Calculated properties

Calculations on SrMgGa4 intermetallic (space group P6/mmm) with GGA-PBEsol (remark: without LO-TO splitting) yield a highest phonon wavenumber at q = 0 (without LO–TO splitting) of 211 cm^-1.
With GGA-PBEsol, we obtain for 2H delafossite AgAlO2 (ε_biax = +1.5% in the (11-20) plane) (remark: without LO-TO splitting) a highest phonon wavenumber at q = 0 (without LO–TO splitting) of 761 cm^-1. Measurements on unstrained AgAlO2 (3-layer polytype, R-3m) find a highest zone-centre phonon of 711 cm⁻¹ (powder, Raman).
With MACE-MPA-0 (machine-learned potential), we obtain for palladium copper bismuth oxide (PdCuBiO) (space group P4/nmm) (remark: without LO-TO splitting) a highest phonon wavenumber at q = 0 (without LO–TO splitting) of 496 cm^-1.
Calculations on PtAg5 intermetallic (space group P-6m2) with GGA-PBEsol (remark: without LO-TO splitting) yield a highest phonon wavenumber at q = 0 (without LO–TO splitting) of 181 cm^-1.
With PET-OMat-S (machine-learned potential), we obtain for stannite-type Cu2HgSiTe4 (remark: without LO-TO splitting) a highest phonon wavenumber at q = 0 (without LO–TO splitting) of 334 cm^-1.
With r²SCAN, we obtain for GeLa2MgO6 (space group R-3) (+2% uniaxial strain parallel to [11-20]) (remark: without LO-TO splitting) a highest phonon wavenumber at q = 0 (without LO–TO splitting) of 713 cm^-1.
Calculations on Mn3V2O8 (space group P-1) (on the lattice of Zn3V2O8) with HSE06 (remark: without LO-TO splitting) yield a highest phonon wavenumber at q = 0 (without LO–TO splitting) of 914 cm^-1.
Calculations on GeIn2Te (space group I-42d) (+1.6% biaxial strain in (001), no Poisson relaxation) with PET-MAD-S 1.6 (machine-learned potential) (remark: without LO-TO splitting) yield a highest phonon wavenumber at q = 0 (without LO–TO splitting) of 232 cm^-1.
Calculations on strontium lutetium tungsten oxide (Sr2LuWO6) (space group C2/m) with GGA-PBEsol (remark: without LO-TO splitting) yield a highest phonon wavenumber at q = 0 (without LO–TO splitting) of 799 cm^-1.
With SG4, we obtain for β-C2CuRb (remark: without LO-TO splitting) a highest phonon wavenumber at q = 0 (without LO–TO splitting) of 1961 cm^-1. Experimentally, C2CuRb (P42/mmc) has a highest zone-centre phonon of 1949 cm⁻¹ (powder, FT-Raman).
With r²SCAN, we obtain for Ga2SbSe (space group R-3m) (remark: without LO-TO splitting) a highest phonon wavenumber at q = 0 (without LO–TO splitting) of 155 cm^-1.
Calculations on Zr2Cd3 (space group P4/nmm) (on the lattice of Zr2Au3) with r²SCAN (remark: without LO-TO splitting) yield a highest phonon wavenumber at q = 0 (without LO–TO splitting) of 208 cm^-1.
With r²SCAN, we obtain for AgAuCaGaMg (space group C2221) (remark: without LO-TO splitting) a highest phonon wavenumber at q = 0 (without LO–TO splitting) of 259 cm^-1.
Calculations on PbZn4SSe4 (space group I-4m2) with HSE06 (remark: without LO-TO splitting) yield a highest phonon wavenumber at q = 0 (without LO–TO splitting) of 289 cm^-1.
Calculations on AsBrCl2 (space group P1) with LDA (remark: without LO-TO splitting) yield a highest phonon wavenumber at q = 0 (without LO–TO splitting) of 335 cm^-1.
With BEEF-vdW, we obtain for GeSi (space group Fmmm) (at a pressure of 3 GPa) (remark: without LO-TO splitting) a highest phonon wavenumber at q = 0 (without LO–TO splitting) of 501 cm^-1. As measured, Si0.5Ge0.5 (diamond-type random alloy, Fd-3m) has a highest zone-centre phonon of 490 cm⁻¹ (film, 300 K, Raman scattering).
Calculations on Sc2AlF9 (space group P-3m1) (-2.4% biaxial strain in the (0001) plane, other dimensions held) with r2SCAN+D3(BJ)-ATM (remark: without LO-TO splitting) yield a highest phonon wavenumber at q = 0 (without LO–TO splitting) of 763 cm^-1.
Calculations on AsBa3Na3Sb2 (space group P-62m) with rVV10 (remark: without LO-TO splitting) yield a highest phonon wavenumber at q = 0 (without LO–TO splitting) of 170 cm^-1.
With PET-OMAD-S (machine-learned potential), we obtain for PtAgCuAl3 intermetallic (space group Pmm2) (remark: without LO-TO splitting) a highest phonon wavenumber at q = 0 (without LO–TO splitting) of 331 cm^-1.
Calculations on magnesium chromium fluoride (MgCrF6) (space group R-3) with PET-OMat-S (machine-learned potential) (remark: without LO-TO splitting) yield a highest phonon wavenumber at q = 0 (without LO–TO splitting) of 623 cm^-1.
Calculations on CdTiTeO6 (space group P312) with r²SCAN (remark: without LO-TO splitting) yield a highest phonon wavenumber at q = 0 (without LO–TO splitting) of 692 cm^-1.
With HSE06, we obtain for SrHgSn (space group P63mc) (remark: without LO-TO splitting) a highest phonon wavenumber at q = 0 (without LO–TO splitting) of 139 cm^-1.
Calculations on Ge2Pd5Si3 (space group P4/mmm) with GGA-PBEsol (remark: without LO-TO splitting) yield a highest phonon wavenumber at q = 0 (without LO–TO splitting) of 311 cm^-1.
Calculations on Hg2Se3TeZn2 (space group P-4m2) with Stillinger-Weber (force field) (remark: without LO-TO splitting) yield a highest phonon wavenumber at q = 0 (without LO–TO splitting) of 319 cm^-1.
With PBEsol+D3(BJ), we obtain for GaAl3AsSb3 (space group P3m1) (+2.4% uniaxial strain along [0001], other dimensions held) (remark: without LO-TO splitting) a highest phonon wavenumber at q = 0 (without LO–TO splitting) of 345 cm^-1.
With LDA, we obtain for BrSSb (space group C2/m) (at a pressure of 8 GPa) (remark: without LO-TO splitting) a highest phonon wavenumber at q = 0 (without LO–TO splitting) of 338 cm^-1.
With GGA-PBEsol, we obtain for Be2Cd2S3Se (space group Amm2) (at a pressure of 2.5 GPa) (remark: without LO-TO splitting) a highest phonon wavenumber at q = 0 (without LO–TO splitting) of 553 cm^-1.
With HSE06, we obtain for ZrPd2 intermetallic (space group I4/mmm) (in the TiPd2 lattice) (remark: without LO-TO splitting) a highest phonon wavenumber at q = 0 (without LO–TO splitting) of 211 cm^-1.
With r²SCAN, we obtain for Cd2MgSTe2 (space group Cm) (remark: without LO-TO splitting) a highest phonon wavenumber at q = 0 (without LO–TO splitting) of 339 cm^-1.
With GGA-PBEsol, we obtain for Al2As3In3P2 (space group R3m) (+1% biaxial strain in (0001), no Poisson relaxation) (remark: without LO-TO splitting) a highest phonon wavenumber at q = 0 (without LO–TO splitting) of 420 cm^-1.
Calculations on BrFSn (space group C2/m) (at a pressure of 8 GPa) with vdW-DF (remark: without LO-TO splitting) yield a highest phonon wavenumber at q = 0 (without LO–TO splitting) of 284 cm^-1.
Calculations on AgAuCaCdMg (space group C2221) with r²SCAN (remark: without LO-TO splitting) yield a highest phonon wavenumber at q = 0 (without LO–TO splitting) of 234 cm^-1.